Sc2RuBiO6 (R3), -1.5% biaxial strain in the (0001) plane; MACE-MPA-0 (machine-learned potential); atomic volume: 13 Å³ per atom
ZrTiGe2Si2 (No. 5); DFT-PBEsol; atomic volume: 16 Å³ per atom
MnCoNi6 (No. 25), uniaxially strained by +2% along [010]; DFT-PBEsol; atomic volume: 11 Å³ per atom
Ga3Al2B3N8 (Pmm2); PBE+D3(BJ); atomic volume: 12 Å³ per atom
HfSSe (No. 12), at a pressure of 1.5 GPa; PET-MAD-S 1.6+D3(BJ) (machine-learned potential); atomic volume: 23 Å³ per atom
LiAlTe2 (I-42d); PBE+D3(BJ); atomic volume: 29 Å³ per atom
CrTaN2 (No. 166); PET-OMat-S (machine-learned potential); atomic volume: 10 Å³ per atom
ordered CdS0.6Se0.4 (No. 160); PET-OMat-S (machine-learned potential); atomic volume: 28 Å³ per atom
SnSe2O6 (No. 205), uniaxially strained by +1.5% along [001]; DFT-r2SCAN; atomic volume: 16 Å³ per atom
HfOS (No. 198); DFT-PBE; atomic volume: 15 Å³ per atom
beta-Si3N4 (P63/m); rSCAN; atomic volume: 10 Å³ per atom; vs lab value: volume = 10.42 Å³/atom (diffraction)
ordered SnS1.25Se0.75 (No. 8), at a pressure of 1 GPa; PBE+D3(BJ); atomic volume: 23 Å³ per atom
ordered Sn0.25Si0.75 (No. 115), biaxially strained by +3% in the (001) plane; DFT-r2SCAN; atomic volume: 24 Å³ per atom
Co2AgPd (No. 10), NSP calculation; DFT-PBEsol; atomic volume: 13 Å³ per atom
KGd3F10 (No. 225); PBE+U; atomic volume: 15 Å³ per atom
VBGe2 (P3m1); DFT-r2SCAN; atomic volume: 15 Å³ per atom
GaN, uniaxially strained by +1.5% along [11-20]; Tersoff (force field); atomic volume: 11 Å³ per atom; vs lab value: unstrained GaN (P63mc): volume = 11.52 Å³/atom (diffraction)
CdHgZn2S4 (Cm), -1% biaxial strain in the (100) plane; AM05; atomic volume: 22 Å³ per atom
GaZrTaO6 (No. 102), at a pressure of 7.5 GPa; DFT-PBE; atomic volume: 11 Å³ per atom
MgLu2TiO6 (P4/mmm); DFT-r2SCAN; atomic volume: 11 Å³ per atom
Re11MnSi4 (No. 38); DFT-PBE; atomic volume: 14 Å³ per atom
rutile PdO2; DFT-PBE; atomic volume: 11 Å³ per atom
MgZn4O5 (R-3m); SevenNet-l3i5 (machine-learned potential); atomic volume: 10 Å³ per atom
chalcopyrite MgSiP2 (I-42d); DFT-PBEsol; atomic volume: 21 Å³ per atom; vs lab value: volume = 20.65 Å³/atom (diffraction)
Mo2ZrSi2 (No. 139); SevenNet-l3i5 (machine-learned potential); atomic volume: 17 Å³ per atom
ordered Ge0.5Si0.5C (No. 187); r2SCAN+D3(BJ); atomic volume: 15 Å³ per atom
NbMoCN (No. 156), uniaxially strained by +0.5% along [0001]; DFT-r2SCAN; atomic volume: 11 Å³ per atom
21R-SiC, biaxially strained by +1.5% in the (11-20) plane; PBE+D3; atomic volume: 11 Å³ per atom; vs lab value: unstrained SiC (P3m1): volume = 10.34 Å³/atom (diffraction)
Co2PtNiSi4 (No. 6), biaxially strained by -2% in the (001) plane; GFN1-xTB (tight binding) (remark: doubtful: it relaxed to a cell whose proportions differ from the given one's by over 8%); atomic volume: 13 Å³ per atom
TaVS5 (No. 107); DFT-PBE; atomic volume: 32 Å³ per atom
KCl; PET-OMAD-S (machine-learned potential); atomic volume: 30 Å³ per atom; vs lab value: volume = 31.08 Å³/atom (298 K, diffraction)
Zr6AlSiC4 (No. 187); PET-MAD-S 1.6 (machine-learned potential); atomic volume: 16 Å³ per atom